Simulation summary

formula & symmetry & case & method & volume [Å^3/atom] & experiment \\
\hline
Ga8P5As2Sb & R3m, no. 160 & - & PW91 & 23 & - \\
TiRuP & P-62m, no. 189 & under 2 GPa pressure & SevenNet-l3i5 (machine-learned potential) & 14 & - \\
NbMo3Se8 & Pmm2, no. 25 & ε_[001] = -1.5%, uniaxial & PBE+D3(BJ) & 20 & - \\
ZrTi5N6 & C2/m & - & GFN1-xTB (tight binding) & 9 & - \\
MnCo & Pm-3m, no. 221 & under biaxial strain of +3% in the (111) plane & PET-OMat-S (machine-learned potential) & 12 & - \\
InNbS2Se2 & Pm & +1.5% uniaxial strain along [001] & rev-vdW-DF2 & 24 & - \\
SnSi5Ge5C & Pm, no. 6 & ε_[100] = +1%, uniaxial & GFN1-xTB (tight binding) & 21 & - \\
barium selenate & F-43m, no. 216 & under 7.5 GPa pressure & PET-OMat-S (machine-learned potential) & 17 & BaSeO4 (Pnma) at ambient pressure: volume = 15.63 Å³/atom (293 K, diffraction) \\
InGaAl2SbAs3 & Amm2 & - & GGA-PBEsol & 26 & - \\
InGa3N4 & Pm, no. 6 & ε_[010] = +1%, uniaxial & PET-OMAD-S (machine-learned potential) & 12 & - \\
Pb5CdTe6 & C2/m & +4.5% uniaxial strain along [010] & PET-MAD-S 1.6 (machine-learned potential) & 34 & - \\
Mo2STe3 & P3m1, no. 156 & - & rVV10 & 24 & - \\
zinc-blende indium monoantimonide & F-43m, no. 216 & ε_[111] = +1%, uniaxial & PET-MAD-S 1.6 (machine-learned potential) & 35 & unstrained InSb (F-43m): volume = 33.85 Å³/atom (diffraction) \\
Ca3SiS & P3m1, no. 156 & - & MACE-MPA-0 (machine-learned potential) & 29 & - \\
Co3Cu2 & P3m1, no. 156 & - & MEAM (force field) & 11 & - \\
sodium bismuth tetrafluoride & R-3m, no. 166 & - & PET-MAD-S 1.6 (machine-learned potential) & 15 & - \\
double perovskite MgPb2TeO6 & Fm-3m, no. 225 & - & GGA-PBEsol & 13 & volume = 12.79 Å³/atom (diffraction) \\
MgSc2C2 & P-6m2, no. 187 & under biaxial strain of -1% in the (0001) plane & revTPSS & 15 & - \\
Ta3V2N5 & Amm2, no. 38 & - & MACE-MPA-0 (machine-learned potential) & 10 & - \\
Mg3ZnS4 & Pm-3m, no. 221 & under biaxial strain of -0.75% in the (001) plane & PET-OMAD-S+D3(BJ) (machine-learned potential) & 16 & - \\
W2S3Se & P3m1, no. 156 & - & PBE+D3(BJ) & 18 & - \\
hcp platinum & P63/mmc, no. 194 & - & GGA-PBE & 16 & Pt (Fm-3m): volume = 15.09 Å³/atom (diffraction) \\
HfMgZn4 & Pmma, no. 51 & under biaxial strain of -0.75% in the (001) plane & GGA-PBE & 16 & - \\
PdCuSn8 & C222, no. 21 & - & MACE-MPA-0 (machine-learned potential) & 25 & - \\
Co4Pt2TiNiAl8 & Imm2, no. 44 & under biaxial strain of +3% in the (001) plane & r²SCAN & 13 & - \\
ZrTaTi2Si4 & Pmmm, no. 47 & under 4 GPa pressure & GGA-PBEsol & 15 & - \\
3R-MoSe2 & R3m & -3% biaxial strain in the (0001) plane & PBE+D3(BJ) & 19 & - \\
HfMoN2 & P-3m1, no. 164 & - & r²SCAN & 11 & - \\
InAl2N3 & Cm, no. 8 & under biaxial strain of +2% in the (010) plane & GGA-PBEsol & 12 & - \\
2H-SiC & P63mc & at 12 GPa, started as wurtzite & AM05 & 10 & SiC (P63mc) at ambient pressure: volume = 10.34 Å³/atom (diffraction) \\
WPtS4 & P-6m2, no. 187 & under biaxial strain of +2% in the (0001) plane & GFN1-xTB (tight binding) & 17 & - \\
Y2TaNbO8 & P2 & at 8 GPa & GGA-PBEsol & 12 & - \\